Simulation summary

compound, space group, system, functional, remark, result, measured
HfWMo2N4, P2/m, -, DFT-r2SCAN, -, density of states N(E) averaged over approximately E_F ± 0.2 eV 0.424 states/eV per atom, -
YAgOTe, R3m, -, DFT-PBEsol, doubtful, density of states N(E) averaged over approximately E_F ± 0.2 eV 0.307 states/eV per atom, -
hexagonal MgZn, No. 187, (0001) plane strained biaxially by -0.75%, PET-MAD-S 1.6 (machine-learned potential), -, mean atomic volume 17.8 A^3/atom, -
monoclinic Ge4Ni3Pt, No. 6, (100) plane strained biaxially by +0.5%, DFT-r2SCAN, -, density of states N(E) averaged over approximately E_F ± 0.2 eV 0.340 states/eV per atom, -
Cu2ScGaO4, P-3m1, -, DFT-PBE, without LO-TO splitting, highest Γ-point phonon frequency 713 1/cm, -
trigonal AlGa2P2Sb, No. 156, -, DFT-PBEsol, -, formation energy per atom -0.29 eV/atom, -
NbSe2, -, "sheet, -1.5% biaxial strain in its plane", DFT (LDA), -, work function Φ 5.83 eV, -
monoclinic O4SiSn, No. 7, (001) plane strained biaxially by +4.5%, GLLB-SC, -, CBM effective mass 0.68 m_0, -
Ta5Nb, P2/m, +1.5% biaxial strain in the (001) plane, DFT-r2SCAN, -, density of states N(E) averaged over approximately E_F ± 0.2 eV 1.266 states/eV per atom; energy relative to the unstrained structure 6.702 meV/atom; average in-plane stress (σ_xx + σ_yy)/2 (tensile > 0) 3.818 GPa, -
hexagonal MoN3Ta2, No. 174, -, MS2, -, density of states N(E) averaged over approximately E_F ± 0.2 eV 0.416 states/eV per atom, -
orthorhombic BaMgO7Se2, No. 40, -, DFT-PBEsol, -, theoretical band gap 0.63 eV, -
orthorhombic MoSi4TaTi2, No. 25, -, DFT-PBEsol, -, mean atomic volume 14.7 A^3/atom, -
Ag3BO3, R-3c, +1.5% biaxial strain in the (0001) plane, DFT-PBE, -, mean atomic volume 14.3 A^3/atom, unstrained Ag3BO3 (R-3c): volume = 13.59 Å³/atom (diffraction)
orthorhombic O5V2, No. 55, -, PBEsol+U, -, theoretical lowest direct bandgap 1.459 eV, "O5V2 (Pmmn): smallest direct gap = 2.3 eV (powder, diffuse reflectance)"
TlBr, -, sheet, DFT-HSE06, -, theoretical lowest direct bandgap 3.806 eV, -
orthorhombic SnCP2H5I3, No. 38, -, DFT-r2SCAN, -, lattice parameter a 7.121 Å; cell parameter along the b axis 8.573 Å; density 3.061 g cm⁻³; mean NN distance 1.847 Å, -
In2GeHfO7, Cm, -3% biaxial strain in the (001) plane, DFT-PBE, -, mean atomic volume 14.3 A^3/atom, -
In2GaSe2S, Cm, -, HSE06@PBE, -, theoretical lowest direct bandgap 1.253 eV, -
C2Sr-II, -, -, GW (G0W0@PBE), -, theoretical lowest direct bandgap 4.620 eV, -
monoclinic InSe, -, -, PBE+D3(BJ), -, lattice parameter a 11.85 Å; cell parameter along the b axis 4.128 Å; c 4.503 Å; density 6.253 g cm⁻³; mean NN distance 2.683 Å; angle between the a and c axes of the conventional cell 110.8 °, InSe (phase not stated): density = 5560 kg/m³
monoclinic Cd2SSe, No. 8, -, DFT-PBEsol, -, theoretical lowest direct bandgap 0.705 eV, -
Se3TeVZr, -, isolated sheet, DFT-PBE, -, density of states N(E) averaged over approximately E_F ± 0.2 eV 0.541 states/eV per atom; spin polarisation near the Fermi level 61.74 %; maximum local spin moment 1.225 μ_B, -
cubic Nb3Sn, No. 221, at 3 GPa, PET-MAD-S 1.6 (machine-learned potential), -, mean atomic volume 18.4 A^3/atom, Nb3Sn (Pm-3n) at ambient pressure: volume = 18.33 Å³/atom (diffraction)
orthorhombic Ge2O8SiSn, No. 44, at 8 GPa, vdW-DF-C09, -, theoretical lowest direct bandgap 2.011 eV, -